RbH4VO2F4 in C2/c, neutral vacant H site (site 2 of 2), 24-atom supercell; r2SCAN-L; computed maximum bandgap in the neighbourhood of the Fermi energy: 2.774 eV; computed energy gap between occupied and unoccupied states: 0.091 eV
Li3TaO4 in P2/c, P substituting for O (5-fold site), 1 in 16; HSE06 (remark: doubtful: the moment doesn't fit the electron count, so bands are partly filled on this k-mesh); computed maximum bandgap in the neighbourhood of the Fermi energy: 2.152 eV; computed energy gap between occupied and unoccupied states: 0.000 eV; total spin magnetic moment of the cell: 0.500 μ_B; max. atomic spin moment m_s: 0.171 μ_B [measured: undoped Li3TaO4 (alloy, Fm-3m): band gap 4.65 eV]
cadmium cyanamide (CdCN2) in R-3m; r2SCAN+rVV10; computed maximum bandgap in the neighbourhood of the Fermi energy: 2.717 eV; computed energy gap between occupied and unoccupied states: 2.717 eV
BiAsSe3 in R3m, Si at the As position, 1 out of 7; PBE0 (remark: doubtful: the cells may differ in a second way, such as a distortion that only some of them made, so their differences needn't come from the stated change); computed maximum bandgap in the neighbourhood of the Fermi energy: 1.304 eV; computed energy gap between occupied and unoccupied states: 1.304 eV